DFT results

1. monoclinic InSbTe₃ (space group No. 11): r2SCAN+rVV10 V/N 32 Å3/atom
2. monoclinic Nb₂WSe₂S₄ (space group No. 8): rev-vdW-DF2 V/N 20 Å3/atom
3. tetragonal Ir-Zn-In compound IrZnIn (space group No. 131): r2SCAN V/N 19 Å3/atom
4. cubic nickel silicide Ni₇Si (space group No. 225): r2SCAN V/N 10 Å3/atom
5. rock-salt ScN (space group Fm-3m): r2SCAN V/N 11 Å3/atom [observed: volume 10.94 Å³/atom (diffraction)]
6. cubic scandium indium sulfide Sc₂InS₄ (space group No. 227): r2SCANh V/N 22 Å3/atom
7. orthorhombic barium cadmium telluride Ba₂CdTe₃ (space group No. 62): r2SCANh V/N 38 Å3/atom [observed: volume 37.20 Å³/atom (293 K, diffraction)]
8. cubic zirconium niobium nitride Zr₇NbN₈ (space group No. 225): r2SCAN V/N 12 Å3/atom
9. hexagonal Zr-Sn compound Zr₅Sn₄ (space group No. 193): r2SCAN V/N 22 Å3/atom
10. orthorhombic lead zirconate (PbZrO₃) (space group No. 38): r2SCAN V/N 15 Å3/atom [observed: volume 14.36 Å³/atom (diffraction)]
11. ZrSnF6 (space group P2/c): r2SCAN+rVV10 V/N 13 Å3/atom [observed: volume 13.83 Å³/atom (295 K, diffraction)]
12. cubic Pd-In compound Pd₃In (space group No. 221): r2SCAN V/N 16 Å3/atom
13. orthorhombic CdGaSbTe (space group No. 24): r2SCAN V/N 32 Å3/atom
14. triclinic gallium osmium tantalum fluoride Ga₇OsTa₈F₄₈ (space group No. 1): r2SCAN V/N 17 Å3/atom
15. cubic Sc₃SeS₃ (space group No. 214): r2SCAN V/N 21 Å3/atom
16. rhombohedral AlGeSe₃ (space group No. 148): r2SCAN+rVV10 V/N 23 Å3/atom